First-principles data

HSE06 run on monoclinic Rb2LaLuTe4 (rubidium lanthanum lutetium telluride) in P2/m finished: theoretical lowest direct bandgap = 2.131 eV, hole effective mass (harmonic mean over directions) = 0.388 m_0
DD-RSH-CAM run on monoclinic C14H10P2 in P21/c finished: theoretical lowest direct bandgap = 4.074 eV
HSE06 run on tetragonal CaTiN2 (calcium titanium nitride) in I41/amd (remark: doubtful) finished: theoretical lowest direct bandgap = 0.383 eV
rVV10 run on orthorhombic C7H9N in Fdd2, under 1.5 GPa finished: theoretical lowest direct bandgap = 3.851 eV
GW (G0W0@PBE) run on triclinic C14H14N4O6 in P-1, under 1.5 GPa finished: theoretical lowest direct bandgap = 4.349 eV
HSE06@PBE run on trigonal BaAlGeH in P3m1, +1% uniaxial deformation along [0001] finished: theoretical lowest direct bandgap = 1.639 eV
evGW0@r²SCAN run on orthorhombic La4PtO8 (lanthanum platinum oxide) in Cmmm finished: theoretical lowest direct bandgap = 3.702 eV
r²SCAN run on orthorhombic Ba2HfOS3 in Immm, biaxially strained by -1% in the (001) plane finished: theoretical lowest direct bandgap = 1.984 eV
r²SCAN run on tetragonal Ba2MgS2Br2 in I4/mmm, biaxially strained by +3.6% in the (001) plane finished: theoretical lowest direct bandgap = 3.444 eV
HSE06 run on orthorhombic calcium titanium oxide finished: theoretical lowest direct bandgap = 3.967 eV [experiment: smallest direct gap = 3.5 eV (orthorhombic perovskite, Gamma-Gamma, approximate)]
WC run on cubic Ba6SnO8 (barium tin oxide) in Fm-3m finished: theoretical lowest direct bandgap = 1.885 eV
GW (G0W0@r²SCAN) run on tetragonal titanium orthosilicate in I41/a, +1.5% uniaxial deformation along [110] finished: theoretical lowest direct bandgap = 4.131 eV
AM05 run on monoclinic CsZn2I5 (cesium zinc iodide) in C2 finished: theoretical lowest direct bandgap = 3.096 eV
PBE0@PBE run on tetragonal ordered CdSe0.2Te0.8 in I-4, +6.75% shear, axes [110] and [001] finished: theoretical lowest direct bandgap = 1.730 eV [experiment: unstrained CdSe0.2Te0.8 (alloy, F-43m): band gap = 1.43 eV (photoluminescence)]
HSE06 run on Cu2GeSSe2 in Cmc21 finished: theoretical lowest direct bandgap = 1.156 eV
HSE06 run on Ba3Mg2Cu2Bi4 in P-3m1, +2% biaxial strain in the (0001) plane, other dimensions held finished: theoretical lowest direct bandgap = 0.395 eV
TPSS run on orthorhombic TaVO5 (tantalum vanadium oxide) in Pmc21 finished: theoretical lowest direct bandgap = 1.958 eV
HSE03 run on monoclinic RbSeO2F in P21/m, biaxially strained by -0.8% in the (001) plane finished: theoretical lowest direct bandgap = 4.919 eV
SCAN+rVV10 run on tetragonal Rb3NbO4 (rubidium niobium oxide) in I-42m, (100) biaxial strain, ε∥ = +4.5%, ε⊥ = 0 finished: theoretical lowest direct bandgap = 3.327 eV
rVV10 run on monoclinic C2H5Cl in P21/c, under 1 GPa finished: theoretical lowest direct bandgap = 5.330 eV
revTPSS run on orthorhombic Mg2PN3 in Cmc21, +1.2% uniaxial deformation along [010] finished: theoretical lowest direct bandgap = 4.408 eV
GAM run on Mg2Pb2S3Se in Cmm2 finished: theoretical lowest direct bandgap = 1.514 eV
r²SCAN0 run on B4NP2As in P3m1, at 5 GPa finished: theoretical lowest direct bandgap = 1.437 eV
mBEEF run on orthorhombic Be2Cd3Se4Te in Imm2 finished: theoretical lowest direct bandgap = 1.192 eV
MGGAC run on triclinic C19H14F6N2 in P-1, under 1 GPa finished: theoretical lowest direct bandgap = 2.090 eV
DD-RSH-CAM run on hexagonal W2MoSe6 (tungsten molybdenum selenide) in P-6m2, under 2 GPa finished: theoretical lowest direct bandgap = 1.803 eV
HSE06 run on alpha-tungstic oxide in P4/ncc, +3.6% strain along [100], no Poisson relaxation finished: theoretical lowest direct bandgap = 1.577 eV [experiment: unstrained WO3 (P21/c): smallest direct gap = 3.5 eV (direct optical gap, photoelectrochemical)]
HSE06+D3(BJ) run on rhombohedral sodium hexachloropalladate in R-3 finished: theoretical lowest direct bandgap = 2.910 eV, hole effective mass (harmonic mean over directions) = 1.144 m_0
HSE06 run on orthorhombic PbAg2GeO4 in I222, under 12 GPa finished: theoretical lowest direct bandgap = 2.639 eV, hole effective mass (harmonic mean over directions) = 0.800 m_0
HSE06 run on rhombohedral BaSr2Sc4O9 (barium strontium scandium oxide) in R-3m finished: theoretical lowest direct bandgap = 4.263 eV
GW (G0W0@r²SCAN) run on Cd5Hg2STe6 in Cm finished: theoretical lowest direct bandgap = 0.960 eV
r²SCAN run on rhombohedral PbSrPBr in R3m, +1% uniaxial deformation along [1-100] finished: theoretical lowest direct bandgap = 1.715 eV